CaCo₂Si₂ (space group #139)
functional: PBEsol
cell parameter a: 3.8451 angstrom
c: 9.810 angstrom
measured: a = 3.916, c = 9.918 Å (X-ray diffraction)

CH₃CCH* on Si-terminated TaSi₂(10-12)
functional: optB88-vdW//rev-vdW-DF2
remark: the same calculation in rev-vdW-DF2 missed its lab check on binding energies
harmonic Gibbs free energy of adsorption at 10 Pa and 200 °C: -1.10 eV
harmonic Gibbs free energy of adsorption at 10 Pa and 300 °C: -0.83 eV
harmonic Gibbs free energy of adsorption at 10 Pa and 400 °C: -0.56 eV

CH3Cl adsorbed on Sc/Si-terminated ScSi(010) (axes c < a < b)
functional: optB88-vdW//rev-vdW-DF2
remark: the same calculation in rev-vdW-DF2 missed its lab check on binding energies; the program warned about an electronic state
harmonic Gibbs free energy of adsorption at 10 Pa and 200 °C: 0.39 eV
harmonic Gibbs free energy of adsorption at 10 Pa and 300 °C: 0.60 eV
harmonic Gibbs free energy of adsorption at 10 Pa and 400 °C: 0.81 eV

organosilicate glass (SiCOH) with CH2 as a quarter of its bridges (modelled as Si32C16O48H32), one He atom, at one cell's lowest site, centred 2.93 Å from the nearest atom of the undisturbed glass, closest contact He to H 2.93 Å
functional: r2SCAN on r2SCAN+rVV10 geometries
remark: not checked against measurements; the glass is a bond-switching model
insertion energy (from the gas phase, negative when bound): 0.00 eV

gaseous RuCl2Br⁺, triplet, cation of: bromodichlororuthenium
functional: B2GP-PLYP-D3(BJ)//ωB97X-D3(BJ)
remark: a ground state's spin is unsure
electronic spin-state splitting E_quintet − E_triplet: 0.14 eV

monoclinic Ga₂O₃, S-on-O substitution neighboring a H interstitial defect, charge +1, at a 3-fold site of O, C1 symmetry, local vibrational mode: the highest of 2, mainly a stretch of O-H
functional: r2SCAN
remark: the structure may be metastable in r2SCAN
kinetic energy distribution (KED) fraction for the H atom in the defect: 0.94
fractional contribution to the kinetic energy of the mode from one oxygen atom located 0.98 Å from the defect hydrogen: 0.06

amorphous In-Ga-Zn oxide (In:Ga:Zn = 2:1:1), mean spectrum of 8 random O atoms, defect-free, quenched sample 1, 1 eV broadening, energy scale calibrated to ZnO's measured peak
functional: LAK with a full core hole on r2SCAN geometries
remark: such values missed their lab check; a learned potential made the glass
leading-edge position of the O K-edge XAS at σ_abs = 0.25 Mb: 531.63 eV
normalized first moment of the O K-edge XAS spectrum over 528–548 eV: 538.33 eV
O K-edge XANES peak energy (peak 1 of 2): 534.3 eV
O K-edge absorption peak energy (2nd of 2 peaks): 537.8 eV

acid hydrolysis of the Si–O bond in the SiO₂ cluster model Si(OH)₃-OSi(OH)₃ by aqueous H₃O⁺, no further explicit waters, etchant at 1 mol/L, associative path
functional: LC-ωPBE-D3(BJ)/SMD//B3LYP-D4
remark: this method missed its lab check; with so few waters the separated reactants lie too high, so the etchant seems too reactive
free energy of the pre-reaction complex with respect to the isolated reactants at 25 °C: -18.8 kJ mol⁻¹
Gibbs free energy of the first transition state (Si-O bond formation) relative to the separated reactants at 25 °C: 74.3 kJ mol⁻¹
free energy of the adduct intermediate relative to the isolated reactants at 25 °C: 48.9 kJ mol⁻¹
ΔG(isolated reactants → transition state 2) for cleavage of the Si–O bond at 25 °C: 61.6 kJ mol⁻¹
Gibbs free energy of the product complex relative to the separated reactants at 25 °C: 26.3 kJ mol⁻¹

the reaction CH2CC* → CHCC* + H* on Al-terminated RuAl(100)
functional: rev-vdW-DF2
C-H bond length in the transition state (breaking bond): 1.52 angstrom
modulus of the imaginary harmonic frequency of the transition structure on a rigid slab: 1287 cm^-1
q_ads(TS), net Bader charge: -2.11 e
ZPE correction to Ea,fwd: -0.19 eV

polar orthorhombic (Pca21) HfO2 with Ba on 3.12% of the cation sites and compensating vacancies on 1.56% of the O sites, (001) film at +3% biaxial strain, one quasi-random Hf31BaO63 cell
functional: LDA
remark: not checked against measurements
a-axis lattice constant: 5.358 angstrom
b-axis lattice constant: 5.128 angstrom
lattice parameter c: 4.934 angstrom

decomposition of surface-bound BH₂ to surface-bound BH and hydrogen adatom on Ru(10-15)
functional: harmonic transition-state theory on RPBE//rev-vdW-DF2
log10(k1/s⁻¹), forward step, T = 200 °C: 12.0
log10(k1/s⁻¹), forward step, T = 300 °C: 12.2
log10(k1/s⁻¹), forward step, T = 400 °C: 12.4
log10(k_rev/s⁻¹) at 300 °C, per site at unit coverages: 10.0

BaCu₂Ga (space group #166), r2SCAN structure
functional: r2SCAN + Boltzmann transport with a constant mean free path
remark: this method missed its lab check; so anisotropic that a polycrystal's value can lie far from the mean
ordinary RH (B ∥ a, B → 0, 295 K): 0.509 ×10⁻¹⁰ m³/C
low-field ordinary Hall coefficient RH at 295 K for B ∥ c: 3.78 ×10⁻¹⁰ m³/C
ordinary ⟨RH⟩ (295 K, B → 0, orientation average): 1.60 ×10⁻¹⁰ m³/C